Calculations on AgCuTl2S4 [I-42m] with DFT (PBEsol) (remark: without LO-TO splitting) yield a highest phonon wavenumber at q = 0 (without LO–TO splitting) of 290 cm⁻¹.

Calculations on Ba3Al2MoO9 [P-3m1] (at 6 GPa) with PET-OMAD-S (machine-learned potential) (remark: without LO-TO splitting) yield a highest phonon wavenumber at q = 0 (without LO–TO splitting) of 754 cm⁻¹.

With DFT (PBEsol), we obtain for BeZnSnSiP4 [I-4] a Debye temperature from elastic wave velocities of 457.0 K.

With PET-MAD-S 1.6 (machine-learned potential), we obtain for AuAgIn3Sn [Pmm2] a Voigt–Reuss–Hill shear modulus of 12.22 GPa, a Young's modulus (Voigt–Reuss–Hill average) of 34.21 GPa, a Poisson's ratio (Hill) of 0.399, a longitudinal sound speed in the polycrystalline material of 2.886 km s⁻¹, an isotropic aggregate VS of 1.181 km s⁻¹ and a Debye temperature from elastic wave velocities of 137.5 K.

Calculations on La4Cu2O [I4/mmm] with HSE06 hybrid DFT (remark: without LO-TO splitting) yield a highest phonon wavenumber at q = 0 (without LO–TO splitting) of 331 cm⁻¹.

Calculations on In3Al2AsSb4 [R3m] (-0.5% biaxial strain in the (0001) plane) with r2SCAN+D4 yield a strain energy of 0.536 meV per atom and a mean biaxial stress (tension positive) of -0.558 GPa.

Calculations on Rb2TaF4 [I4/mmm] (on the lattice of Rb2VF4) with WC yield an average DOS within approximately ±0.4 eV of the Fermi level of 0.636 states/eV per atom.

With M08-HX, we obtain for 2H-MoTe2 (+1% uniaxial strain along [11-20], other dimensions held) a calculated VBM–CBM gap of 2.97 eV. When MoTe2 (P63/mmc) is measured, the band gap is 1.04 eV (unstrained, layered flake in photodetector).

With r2SCAN meta-GGA, we obtain for wurtzite InP [P63mc] (-1.6% uniaxial strain along [11-20]) a strain energy of 1.952 meV per atom and an applied uniaxial stress (σ > 0 for tension) of -1.527 GPa.

With DFT (PBEsol), we obtain for Ti2VMoN2 [Imm2] (-1% uniaxial strain along [001]) a mean atomic volume of 11.6 Å^3/atom.

Calculations on RbK2TlBr4 [P2/m] (+3.6% biaxial strain in the (001) plane) with r2SCAN meta-GGA yield a mean atomic volume of 38.6 Å^3/atom.

With DFT (PBEsol), we obtain for KRbLiVTe4 [I-4] a mean atomic volume of 36.1 Å^3/atom.

Calculations on ZrNi2As2 [I4/mmm] with r2SCAN meta-GGA yield a lowest optical phonon frequency at Γ (imaginary shown as negative) of 106.4 cm⁻¹.

With DFT (PBEsol), we obtain for Hf2ZrN [Immm] (on the lattice of Hf2TiN) a calculated VBM–CBM gap of 0.00 eV.

With r2SCAN+D3(BJ), we obtain for MgAu2F8 [C2/m] a smallest first-neighbour distance of gold of 1.911 Å and a distance from Au to its farthest first-shell neighbor of 1.950 Å.

With r2SCAN meta-GGA, we obtain for Nb2Ru [P4/mmm] a mean atomic volume of 16.5 Å^3/atom.

With PET-OMAD-S (machine-learned potential), we obtain for Hf2CN4 [P-3m1] a bulk modulus K of 173 GPa.

With PET-OMAD-S (machine-learned potential), we obtain for GaAl2BN4 [P3m1] a mean atomic volume of 9.6 Å^3/atom.

With DFT (PBEsol), we obtain for ZrTe [P-6m2] a mean atomic volume of 23.3 Å^3/atom. Experiment gives it a volume of 23.68 Å³/atom (diffraction).

With vdW-DF-cx, we obtain for K3AlP2 [Ibam] (+0.8% biaxial strain in the (001) plane) a mean atomic volume of 28.9 Å^3/atom. When unstrained K3AlP2 (P-1) is measured, the volume is 29.67 Å³/atom (diffraction).

With DFT (PBEsol), we obtain for MgZrCuAg [F-43m] a mean atomic volume of 17.2 Å^3/atom.

With PET-MAD-S 1.6 (machine-learned potential), we obtain for La2TaNbS8 [C2] a Voigt–Reuss–Hill shear modulus of 27.46 GPa, a Young's modulus (Voigt–Reuss–Hill average) of 72.78 GPa, a frequency of the highest optical mode at Γ in the computed cell of 429.5 cm⁻¹, a Poisson's ratio (Hill) of 0.325, a longitudinal sound speed in the polycrystalline material of 4.726 km s⁻¹ and an isotropic aggregate VS of 2.405 km s⁻¹.

With r2SCAN meta-GGA, we obtain for TaNb2Cr2Mo [Cmmm] (+1.2% biaxial strain in the (010) plane) a mean atomic volume of 15.6 Å^3/atom.

With DFT-LDA, we obtain for full-Heusler MnPd2Sn a lowest optical phonon frequency at Γ (imaginary shown as negative) of 112.5 cm⁻¹.